r²SCAN run on SnIrY (Pnma, no. 62), axes b < a < c finished: lattice parameter a = 6.998 angstrom, unit cell dimension b = 4.551 angstrom, unit cell dimension c = 7.990 angstrom [observed: a = 6.936, b = 4.516, c = 7.968 Å (Guinier powder X-ray diffraction, on the paper's own axes)]